Formula & Symmetry & System & Functional & Remark & Result & measured \\
\hline
Fe3CoNi2Ge2 & Fmmm & - & DFT-PBEsol & - & density of states within about 0.2 eV of the Fermi energy 0.885 states/eV per atom; spin polarisation near the Fermi level -62.64 %; Voigt–Reuss–Hill shear modulus 77.60 GPa; E_VRH 207.1 GPa; largest local spin magnetic moment μ_spin 2.200 μB; VRH Poisson's ratio 0.334 & - \\
MnCaSe2 (manganese calcium selenide) & #166 & - & optPBE-vdW & not the ground state & magnetic moment 1.25 Bohr magnetons per atom & - \\
Cu3AsTe2Se2 & #5 & +3% strain along the [001] axis, no transverse cell relaxation & SevenNet-l3i5 (machine-learned potential) & - & lowest zone-center optical phonon frequency (negative if imaginary) 48.15 cm^-1 & - \\
PdAu5 intermetallic & #65 & - & AM05 & - & density of states within about 0.2 eV of the Fermi energy 0.307 states/eV per atom & - \\
Ti2CuAg3 intermetallic & #187 & - & DFT-r2SCAN & - & density of states within about 0.2 eV of the Fermi energy 0.697 states/eV per atom & - \\
TiSi2C3 & #119 & - & DFT-HSE06 & - & computed band gap 1.67 eV & - \\
In2Ga2Al3As7 & R3m & - & DFT-r2SCAN & - & mass density 4.739 g/cc; mean nearest-neighbor separation 2.477 angstrom; unit cell dimension a 4.096 angstrom; unit cell dimension c 70.50 angstrom; avg. NN distance at the As site (4 neighbors) 2.513 angstrom & - \\
TiPtRu2 & P4/mmm & on the lattice of TiPtNi2 & DFT-PBEsol & - & basal-plane ρ_e-ph at 300 K 10.09 μΩ-cm; phonon-limited resistivity along the c axis at 300 K 11.08 μΩ-cm; λ 0.509; electronic mean free path ℓ at 300 K 6.290 nm & - \\
LiY2AuO2Te2 & #115 & +1.6% axial strain in the [100] direction & DFT-HSE06 & - & volume 19.8 Å³ per atom & - \\
trigonal Se & P3121 & -1% biaxial strain in the (10-10) plane & r2SCAN+D4 & - & volume 27.3 Å³ per atom & unstrained Se (P3121): volume 27.26 Å³/atom (diffraction) \\
Ru3Al5 & Cmm2 & - & PET-MAD-S 1.6 (machine-learned potential) & without LO-TO splitting & top zone-centre optical mode 405 cm^-1 & - \\
Y2Sc2Se3S & #6 & biaxially strained by -3% in the (001) plane & PET-OMat-S (machine-learned potential) & - & volume 21.0 Å³ per atom & - \\
ordered Zr0.5Ti0.5As & #166 & - & PET-OMat-S (machine-learned potential) & - & incompressibility 116 GPa & - \\
NaScS2 (sodium scandium sulfide) & #164 & - & HSE12 & - & computed band gap 3.08 eV & - \\
Sb2ScAlO6 & #160 & - & DFT (LDA) & - & volume 12.4 Å³ per atom & - \\
MgY2ScAs (magnesium yttrium scandium arsenide) & #123 & - & DFT-HSE06 & without LO-TO splitting & top zone-centre optical mode 377 cm^-1 & - \\
Y2Ni2Si (yttrium nickel silicide) & #71 & - & vdW-DF2 & doubtful: it includes the strain energy of another functional's geometry & E_form -0.57 eV/atom & - \\
MoPtNi2 & I4/mmm & - & DFT-r2SCAN & - & volume 12.9 Å³ per atom & - \\
Sr2Hf2ZrO8 & C2/m & - & MACE-MPA-0 (machine-learned potential) & - & incompressibility 103 GPa & - \\
La2ScSbTe6 & Cm & - & HSE06+D3(BJ) & doubtful & reciprocal of the direction-averaged inverse hole effective mass 0.534 mₑ & - \\
Pd5AlGe (palladium aluminum germanide) & #123 & in the unit cell of Pd5SnGe & DFT-r2SCAN & - & bulk resistivity at room temperature 13.8 μΩ-cm & - \\
BaAl2GaSi (barium aluminum gallium silicide) & #107 & - & DFT-r2SCAN & - & E_form -0.35 eV/atom & - \\
Mg3Zn3Se4Te2 & P3m1 & - & DFT-PBEsol & - & incompressibility 50 GPa & - \\
CClF3 & #36 & - & BLYP+D3(BJ) & without LO-TO splitting & top zone-centre optical mode 1074 cm^-1 & - \\